DFT results

| Compound | Symmetry | Case | Functional | Computed E_g [eV] | experimental value |
|---|---|---|---|---|---|
| Al2TiV | P4/mmm | (110) face, slab thickness = 5.8 Å | DFT-LDA | 0.00 | - |
| Bi3InSb2Te9 | Cm | isolated sheet, N = 2 layers | HSEsol+SOC | 0.37 | - |
| C4LiN4Na3 | Pm | - | DD-r²SCANH | 11.07 | - |
| F6InMoZn | P312 | - | HSE | 3.64 | - |
| Ag2AlCu3 | - | (001)-oriented film, thickness ≈ 13 Å, indices referred to the ordered cell | r²SCAN | 0.00 | - |
| As2BaMgSr | Cmc21 | (110) face, slab thickness = 13.1 Å | HSE | 1.35 | - |
| Pb3Se4Sn | - | (110)-oriented film, ~12 Å slab cut parallel to the {100} planes of the cubic parent structure | HISS | 1.28 | - |
| Bi2Sb4SeTe8 | Cm | isolated sheet, N = 2 layers | HSE06+D3 | 0.83 | - |
| O1-NiO2 | - | - | HSE12 | 2.69 | - |
| SrPdNiZn | R3m | - | HSE | 0.00 | - |
| CsO2Tl | R-3m | (11-20) face, slab thickness = 5.3 Å | r²SCAN | 1.96 | - |
| ZnP2 | Pna21 | (010) surface, 10.2 Å film | GGA-PBEsol | 0.00 | bulk ZnP2 (P41212): band gap = 2.14 eV (300 K, indirect absorption edge) |
| CsF4MgTl | I4mm | - | r²SCAN | 4.87 | - |
| Be3N2 | - | (10-10)-oriented film, about 7 Å thick, with magnesium in place of the outermost beryllium | GGA-PBEsol | 1.07 | - |
| SnPt3S4Se4 | Cm | sheet, 1 layer | r²SCAN+D3(BJ) | 1.27 | - |
| Cd3PbS4 | Cm | - | N12 | 1.38 | - |